Bi3CuNd5 (P6_3/mcm, #193)
functional: r2SCAN+rVV10
volume: 28.9 Å³ per atom

Mg2Na2Si5O13 (C2/m, #12)
functional: r2SCAN
volume: 11.8 Å³ per atom

MgB2C2 (Pnnm)
functional: r2SCAN
volume: 9.2 Å³ per atom

CrRb2O3 (C2/c, #15)
functional: r2SCAN+U
volume: 17.0 Å³ per atom

KCuZrS3 (Cmcm)
functional: r2SCAN
volume: 21.6 Å³ per atom

Co2Fe15Nd2 (R-3m, #166)
functional: r2SCAN
volume: 14.1 Å³ per atom

ordered W0.2Mo0.8 (C2/m, #12)
functional: r2SCAN
volume: 15.7 Å³ per atom

CsNb(PO4)2 (C2/m)
functional: r2SCAN
volume: 16.9 Å³ per atom
expt.: volume = 16.70 Å³/atom (diffraction)

Zn3PtBa (Imma, #74)
functional: r2SCAN
volume: 22.5 Å³ per atom

La2Sc2O (P4/mmm)
functional: r2SCAN+rVV10
volume: 23.8 Å³ per atom

V2TiC3 (C2/m, #12)
functional: r2SCAN
volume: 9.3 Å³ per atom

Cu2B2Se3S (C2)
functional: r2SCAN
volume: 16.1 Å³ per atom